Simulation summary

Crystal & Symmetry & System & Theory & Result & expt. \\
\hline
gold silicide Au4Si & I4/m, #87 & - & r2SCAN+SOC & density of states within about 0.2 eV of the Fermi level 0.272 states/eV per atom & - \\
Cl4 K1 O1 Os1 & C2/m, #12 & +0.8% uniaxial strain parallel to [010] & rev-vdW-DF2 & density of states within about 0.2 eV of the Fermi level 0.655 states/eV per atom; spin polarisation near the Fermi level -49.65 %; largest spin moment on one atom 0.550 μB; energy relative to the unstrained cell 0.908 meV/atom; uniaxial stress, positive in tension 1.771 GPa & - \\
NdGaO3 (neodymium gallate) & Pm-3m, #221 & - & LDA & density of states within about 0.2 eV of the Fermi level 1.910 states/eV per atom; spin polarisation near the Fermi level 100 %; largest spin moment on one atom 3.012 μB & NdGaO3 (Pnma): ordered moment 1.1 μB (for Nd, powder neutron diffraction) \\
intermetallic Ti4CrMoCo2 & P4/mmm, #123 & - & AM05 & density of states within about 0.2 eV of the Fermi level 1.058 states/eV per atom; spin polarisation near the Fermi level -0.17 %; largest spin moment on one atom 0.451 μB & - \\
intermetallic Y2Pt3PdGa2 & P3m1, #156 & - & MS-B86bl & density of states within about 0.2 eV of the Fermi level 0.516 states/eV per atom & - \\
C1 Ge1 Ru2 Y1 & Cmcm, #63 & - & AM05 & density of states within about 0.2 eV of the Fermi level 0.535 states/eV per atom & - \\
intermetallic ZrPdHg2 & P4/mmm, #123 & - & HSE & density of states within about 0.2 eV of the Fermi level 0.593 states/eV per atom & - \\
Al2 C1 Sc4 Si1 Zr2 & I4/mmm, #139 & uniaxially strained by -3.6% along [100], zero transverse strain & LDA & density of states within about 0.2 eV of the Fermi level 0.473 states/eV per atom & - \\
P1 Se2 & R-3m, #166 & - & LDA & density of states within about 0.2 eV of the Fermi level 0.440 states/eV per atom & - \\
intermetallic Mo4IrRhCo2 & P4/mmm, #123 & - & r²SCAN & density of states within about 0.2 eV of the Fermi level 0.533 states/eV per atom; shear modulus (Hill average) 146.4 GPa; Young's modulus (Hill average) 376.1 GPa; elastic constant C11 398.6 GPa; elastic constant C12 265.7 GPa; elastic constant C13 202.8 GPa & - \\
potassium titanium nitride K2TiN2 & P-3m1, #164 & +2.4% biaxial strain parallel to (0001) & r²SCAN & density of states within about 0.2 eV of the Fermi level 0.486 states/eV per atom; energy relative to the unstrained cell 11.58 meV/atom; mean in-plane stress, positive in tension 4.030 GPa & - \\
Ti5In4 & I4/mmm & +2.25% shear strain between [100] and [001] & GGA-PBEsol & density of states within about 0.2 eV of the Fermi level 0.843 states/eV per atom; energy relative to the unstrained cell 2.145 meV/atom; shear stress 1.629 GPa & - \\